Q: What does r2SCAN+U give for cubic Sr3V5O12 (Ia-3d)?
A: The largest atomic moment is 1.62 μB, the magnetisation is 0.32 T and the lead of parallel spins over the best other order is 19 meV per magnetic atom.

Q: What does r2SCAN+rVV10 give for monoclinic Ni2CrTe3 (P21/m)?
A: The largest atomic moment is 2.94 μB, the magnetisation is 0.00 T, the size of the spin polarisation at Fermi level is 0.00 % and the lead of parallel spins over the best other order is -12 meV per magnetic atom.

Q: What does r2SCAN+rVV10 give for Nb4FeSi (P4/mcc)?
A: The largest atomic moment is 1.82 μB, the magnetisation is 0.00 T, the size of the spin polarisation at Fermi level is 0.00 % and the lead of parallel spins over the best other order is -18 meV per magnetic atom.

When LuVO3 (Pnma) is measured, the ordered moment is 1.18 μB (distorted perovskite, for V, 4.2 K, neutron diffraction).
Q: What does r²SCAN give for orthorhombic LuVO3 (Pnma)?
A: The largest atomic moment is 1.50 μB, the magnetisation is 0.43 T and the lead of parallel spins over the best other order is 7 meV per magnetic atom.

Task: estimate the r²SCAN result for trigonal V2Mn3Ga (P-3m1).
Answer: largest atomic moment 3.07 μB, magnetisation 0.63 T and size of the spin polarisation at Fermi level 1 %

Q: What does r²SCAN give for Ba3InRu2O9 (P63/mmc)?
A: The largest atomic moment is 1.37 μB, the magnetisation is 0.00 T and the lead of parallel spins over the best other order is -10 meV per magnetic atom.

Task: estimate the r2SCAN+U result for BiSc11W12O48 (P2/m).
Answer: largest atomic moment 0.45 μB and magnetisation 0.00 T

When ZrMn6Sn6 (P6/mmm) is measured, the ordered moment is 2.11 μB (powder, for Mn, 2 K, neutron diffraction).
Task: estimate the r²SCAN result for hexagonal ZrMn6Sn6 (P6/mmm).
Answer: largest atomic moment 3.63 μB, magnetisation 0.00 T, size of the spin polarisation at Fermi level 0.00 % and lead of parallel spins over the best other order -25 meV per magnetic atom

Q: What does r2SCANh give for triclinic Mg14HgFeSi8O32 (P-1) (remark: the magnetic order is undecided)?
A: The largest atomic moment is 3.48 μB and the magnetisation is 0.08 T.

Task: estimate the r2SCAN+U result for monoclinic Sr7Cu8MgO16 (Cm).
Answer: largest atomic moment 0.54 μB and magnetisation 0.00 T

Task: estimate the r²SCAN result for orthorhombic Ce3Ni2Sn7 (Cmmm) (remark: the magnetic order is undecided).
Answer: largest atomic moment 1.05 μB, magnetisation 0.03 T and size of the spin polarisation at Fermi level 14 %

Q: What does r2SCAN+rVV10 give for monoclinic FeRhSb6 (C2/m)?
A: The largest atomic moment is 1.51 μB, the magnetisation is 0.00 T, the size of the spin polarisation at Fermi level is 0.00 % and the lead of parallel spins over the best other order is -23 meV per magnetic atom.

Q: What does r²SCAN give for monoclinic Ga2Al3O8 (C2/m)?
A: The largest atomic moment is 0.17 μB, the magnetisation is 0.09 T, the size of the spin polarisation at Fermi level is 100 % and the lead of parallel spins over the best other order is 6 meV per magnetic atom.

Task: estimate the HSE06 result for triclinic Sr7CoRh8Te8O48 (P1) (remark: the magnetic order is undecided).
Answer: largest atomic moment 2.57 μB, magnetisation 0.13 T and lead of parallel spins over the best other order -1 meV per magnetic atom

Task: estimate the r²SCAN result for tetragonal Co6AlSi (P4/mmm).
Answer: largest atomic moment 1.95 μB, magnetisation 1.20 T, size of the spin polarisation at Fermi level 24 % and lead of parallel spins over the best other order 151 meV per magnetic atom

Q: What does r²SCAN give for tetragonal Sc2Mn3RhSi4 (P-4m2)?
A: The largest atomic moment is 2.95 μB, the magnetisation is 0.11 T, the size of the spin polarisation at Fermi level is 22 % and the lead of parallel spins over the best other order is -4 meV per magnetic atom.

Task: estimate the r²SCAN result for tetragonal TaNi9Sb2 (P4/mmm) (remark: the magnetic order is undecided).
Answer: largest atomic moment 0.38 μB, magnetisation 0.00 T, size of the spin polarisation at Fermi level 0.00 % and lead of parallel spins over the best other order 0.0 meV per magnetic atom

Task: estimate the r²SCAN result for orthorhombic V5Ru (Cmmm) (remark: the magnetic order is undecided).
Answer: largest atomic moment 0.42 μB, magnetisation 0.04 T, size of the spin polarisation at Fermi level 18 % and lead of parallel spins over the best other order 2 meV per magnetic atom

Task: estimate the HSE06 result for triclinic BaV8O16 (P-1).
Answer: largest atomic moment 1.48 μB, magnetisation 0.40 T and lead of parallel spins over the best other order 1 meV per magnetic atom

Task: estimate the r²SCAN result for RhSn11O24 (Pmmm).
Answer: largest atomic moment 0.54 μB, magnetisation 0.00 T and lead of parallel spins over the best other order -2 meV per magnetic atom

Q: What does r2SCANh give for triclinic Bi12MnIn3O28 (P1) (remark: the magnetic order is undecided)?
A: The largest atomic moment is 2.50 μB and the magnetisation is 0.04 T.

Task: estimate the r2SCAN+U+rVV10 result for monoclinic Sr2MnCl6 (P21/c).
Answer: largest atomic moment 4.44 μB, magnetisation 0.00 T and lead of parallel spins over the best other order -1 meV per magnetic atom

Task: estimate the r²SCAN result for tetragonal Fe14GaGe (P4/mmm).
Answer: largest atomic moment 2.95 μB, magnetisation 2.23 T, size of the spin polarisation at Fermi level 39 % and lead of parallel spins over the best other order 50 meV per magnetic atom

Task: estimate the r2SCAN+U result for Ti6Nb17MoO36 (P1) (remark: the magnetic order is undecided).
Answer: largest atomic moment 0.80 μB, magnetisation 0.01 T and lead of parallel spins over the best other order 0.0 meV per magnetic atom